MACE-MPA-0 (machine-learned potential) gives WMoN2 [Pmm2] a B$_{0}$ of 439 GPa.
LAK predicts that tetragonal Al1 In2 N1 Sb2 [I$\bar{4}$m2, no. 119] (under biaxial strain of -1% in the (001) plane) has a N(E) within ~0.2 eV of E$_{F}$ of 0.184 states/eV per atom, a strain energy of 1.732 meV atom⁻¹ and an average in-plane stress (tensile positive) of -0.809 GPa.
PBE+rVV10L predicts that alpha-Ga has a N(E) within ~0.2 eV of E$_{F}$ of 0.222 states/eV per atom.
r2SCAN+rVV10 predicts that orthorhombic N2 V1 W1 [Imm2, no. 44] has a N(E) within ~0.2 eV of E$_{F}$ of 0.508 states/eV per atom and a mean carrier speed at the Fermi energy of 3.975 10⁵ m/s.
rev-vdW-DF2 gives monoclinic Nb1 O5 V1 [Cm, no. 8] a direction-averaged hole mass m$_{h}$ (harmonic mean) of 2.133 m₀.
DFT (PBE) gives orthorhombic Ge1 Ir1 Pd5 Si2 [Amm2, no. 38] (under biaxial strain of -3% in the (010) plane) a theoretical band gap of 0.0 eV.
PBE+D3(BJ) gives δ-GaSe [P6$_{3}$mc, no. 186] a B$_{0}$ of 31 GPa. In the lab, GaSe (P-6m2) shows a bulk modulus of 28.6 GPa (the Reuss average, which is a lower bound, from measured elastic constants).
DFT (LDA) gives tetragonal O3 Pb1 Ti1 [P4mm, no. 99] a unit-cell edge length a of 3.865 Å, a unit cell dimension c of 4.030 Å, a crystallographic density D$_{x}$ of 8.358 g/cc and an average nearest-neighbour interatomic distance of 2.002 Å. Experiment gives O3 Pb1 Ti1 (P4mm) a = 3.905, c = 4.152 Å (tetragonal, 298 K) and a density of 7.9 g/cm³ (single crystal).
DFT (PBE) gives CrGaF5 [Immm] (+4.5% biaxial strain in the (010) plane) a net magnetic moment μ of 0.6 μB/atom.
DFT (r2SCAN) predicts that tetragonal Bi1 Na1 S2 [I4$_{1}$/amd, no. 141] (under biaxial strain of +2% in the (001) plane) has a direction-averaged hole mass m$_{h}$ (harmonic mean) of 0.191 m₀, a strain energy of 8.757 meV atom⁻¹ and an average in-plane stress (tensile positive) of 2.941 GPa.
DFT (r2SCAN) gives WMoIr2Co4 [Amm2] a net magnetic moment μ of 0.4 μB/atom.
DFT (LDA) predicts that cubic Ga2 Li1 Rh1 [Fm$\bar{3}$m, no. 225] has a theoretical band gap of 0.0 eV. Experiment gives Ga2 Li1 Rh1 (Fm-3m) a band gap of 0 eV (a metal, no gap).